Hf$_{3}$TeSe$_{2}$S$_{3}$, atomically thin sheet / MACE-MPA-0 (machine-learned potential) / energy of mixing from HfSeS and HfTeS as such sheets: -1.811 meV/atom
CoAuCuIn (F-43m), (110) surface, 6.4 Å film / MACE-MPA-0 (machine-learned potential) / surface energy: 1.0 J/m²
B2 nickel monoaluminide, (110) facet, 12.1 Å thin film / RPBE / work function: 4.6 eV [lab value: work function 4.81 eV (CsCl structure (B2), (110) face, photoemission low-energy cutoff)]
orthorhombic YThNi$_{4}$B$_{4}$C$_{2}$ (Cmmm) / SevenNet-0 (machine-learned potential) / energy of formation: -0.5 eV per atom
orthorhombic lithium metagermanate (Cmc2$_{1}$), (100) facet, 4.8 Å thin film / PBE / electron affinity: 2.3 eV
rhombohedral YScAl$_{2}$O$_{6}$ (R32) / PBE (remark: doubtful: the cell and its end members may not have kept one structure) / energy of mixing from YAlO3 and ScAlO3 in the R-3c structure: 12.69 meV/atom
hexagonal TiSiC$_{2}$ (P6$_{3}$mc), (11$\bar{2}$0) facet, 6.4 Å thin film / PBEsol / electron affinity: 3.7 eV
rhombohedral LaYAl$_{2}$O$_{6}$ (R32), neutral Al vacancy defect, 40 atoms per supercell, pure elements as reference / PBEsol / defect formation energy: 12.2 eV